Task: estimate the PW91 result for a 2D sheet of Br1 Cl1 Pt1 (parallel-stacked bilayer, Br on top of Br).
Answer: density of states within about 0.2 eV of the Fermi level 1.859 states/eV per atom

Task: estimate the r2SCAN+rVV10 result for Ge1 Se1 Sn1 Te1 (Pm, monoclinic).
Answer: energy of formation -0.22 eV per atom

Q: What does EAM (force field) give for Ag1 Pt1 (P4/mmm, tetragonal) (superlattice with a 1 + 1 repeat)?
A: The volume is 15.3 Å³ per atom.

Q: What does PET-OMat-S+D3(BJ) (machine-learned potential) give for a sheet of BiAsSe2Te (two layers, turned 180°, Te over Se)?
A: The binding energy of the two layers is 0.210 J/m².

Q: What does LDA give for a sheet of ScSbSe2Te (two layers, parallel, Te over Sb) (remark: doubtful)?
A: The work function is 4.14 eV.

Q: What does MACE-MPA-0 (machine-learned potential) give for zinc-blende GaN?
A: The volume is 11.7 Å³ per atom.
Measurements on GaN (P63mc) find a volume of 11.52 Å³/atom (diffraction).

Q: What does PET-MAD-S 1.6 (machine-learned potential) give for Al2 As2 Sc2 Ta1 V1 (Pm, monoclinic) (superlattice with a 1 + 1 repeat)?
A: The volume is 17.0 Å³ per atom.

Q: What does LDA give for a 2D sheet of O2 W1 (bilayer, one layer rotated by 180°, O at the hollow site)?
A: The ionization potential is 6.49 eV.

Task: estimate the rev-vdW-DF2 result for a sheet of TaS2.
Answer: work function 6.10 eV

Q: What does PBE give for Hf1 N1 (P63/mmc, hexagonal)?
A: The volume is 11.7 Å³ per atom.
In the lab, Hf1 N1 (Fm-3m) shows a volume of 11.53 Å³/atom (diffraction).

Task: estimate the PBE result for Ge4 Mo1 Si4 W1 Zr2 (Pmm2, orthorhombic) (superlattice with a 1 + 1 repeat).
Answer: density of states within about 0.4 eV of the Fermi level 0.394 states/eV per atom

Q: What does PBE+D3(BJ) give for a 2D sheet of O2 Pt1 (bilayer, one layer rotated by 180°, O directly above O)?
A: The lattice constant a is 3.139 Å, the mean distance to the nearest neighbour is 2.046 Å, the height between the outermost atoms is 6.753 Å and the spacing of the two layers' centres is 4.852 Å.

Task: estimate the PET-OMAD-S (machine-learned potential) result for Bi1 Na2 S3 Sb1 Se1 (Imm2, orthorhombic) (superlattice with a 1 + 1 repeat).
Answer: volume 23.1 Å³ per atom

Task: estimate the PBEsol result for Mo2 Ta1 Ti2 V1 (Pmma, orthorhombic) (superlattice with a 2 + 2 repeat).
Answer: computed band gap 0.00 eV

Task: estimate the PW91 result for N2 Nb1 Ti1 (P-3m1, trigonal).
Answer: energy of formation -1.27 eV per atom

Task: estimate the BLYP result for TiWC (P3m1) (remark: doubtful: it includes the strain energy of another functional's geometry).
Answer: energy of formation -0.50 eV per atom